Na2AgBi (F-43m), no spin | DFT (r2SCAN) | heat of formation: -0.31 eV per atom
kanonaite (MnAlSiO5) | r2SCAN+U | D_calc: 3.43 g/cc | E_compound − E_competing phases: -10 meV/atom
SiSCl2 (C2/m, No. 12) | r2SCAN+D4 | D_calc: 2.02 g/cc | E_compound − E_competing phases: 16 meV/atom [lab value: SiSCl2 (phase not stated): density 2.04 g/cm³ (138 K, monoclinic, X-ray density)]
CoTaO4 (I4_1md, No. 109) | DFT-PBE | D_calc: 8.01 g/cc | atomization energy per atom: 6.28 eV per atom
ThCr2Si2-type BaRu2As2 | DFT (r2SCAN) | excess of occupied over unoccupied states in the immediate vicinity of EF: 14 % | density of states on the low-DOS side of the Fermi energy: 0.29 per eV per atom
RbSbBr6 (R-3) | r2SCAN+rVV10 | heat of formation: -0.89 eV per atom
NaGaO2 (Pna21) | DFT (r2SCAN) | D_calc: 3.95 g/cc | atomization energy per atom: 4.46 eV per atom [lab value: density 3.91 g/cm³ (β-NaFeO2 type)]
La2O2(TeO3) (P2_1, No. 4) | DFT-PBE | average volume per atom: 17.7 A^3/atom
Na4ReN3 (Cc, No. 9) | hybrid DFT (HSE06) | theoretical E_gap: 3.71 eV
CuMnOF2 (P-1) | r2SCAN+rVV10 | average volume per atom: 11.7 A^3/atom
H3BO3 (boric acid) (P6/m, No. 175) | DFT-PBE | magnetic moment: 0.00 μB/atom
Cs2Fe2AuO3 (P6_3, No. 173) | DFT (r2SCAN) | heat of formation: -1.25 eV per atom
Rb2NbVCl6 (P-3m1, No. 164) | r2SCAN+U+rVV10 | magnetic moment: 0.00 μB/atom
Ni7Ti2O11 (C2/m, No. 12) | r2SCAN+U | heat of formation: -1.78 eV per atom
CsPaI6 (I4_1, No. 80) | DFT-PBE | heat of formation: -1.14 eV per atom
Co3F10 (P-1, No. 2) | r2SCAN+U | D_calc: 3.63 g/cc | E_compound − E_competing phases: 11 meV/atom
Mg2MnH7 (Cmcm, No. 63) | hybrid DFT (HSE06) | theoretical E_gap: 3.84 eV
CsCrCl3 (cesium chromium trichloride) (C2/c, No. 15) | DFT-PBE | magnetic moment: 0.00 μB/atom
Ba2La2Cu4O9 (Amm2) | DFT (r2SCAN) | D_calc: 6.59 g/cc | E_compound − E_competing phases: 33 meV/atom | atomization energy per atom: 5.25 eV per atom | N(EF): 0.07 per eV per atom
CrTi2O6 (P4_2/mnm, No. 136) | DFT-PBE | lowest energy among non-FM spin configurations, referenced to FM: 1.1 meV per magnetic atom
YCu3(OH)6Cl3 (P-3m1, No. 164) | DFT (r2SCAN) | D_calc: 3.66 g/cc | E_compound − E_competing phases: -7 meV/atom | atomization energy per atom: 4.03 eV per atom
RbTmS2 (R-3m, No. 166) | DFT-PBE | average volume per atom: 26.9 A^3/atom [lab value: volume 26.64 Å³/atom (293 K, diffraction)]
AsN3S20Cl4 (Pm, No. 6) | r2SCAN+D4 | theoretical E_gap: 1.46 eV
MnRuOs3 (P2/m, No. 10) | DFT (r2SCAN) | largest local moment: 3.46 μB | μ_0M_s: 0.00 T | absolute value of the spin polarization at EF: 0.0 % | lowest energy among non-FM spin configurations, referenced to FM: -160 meV per magnetic atom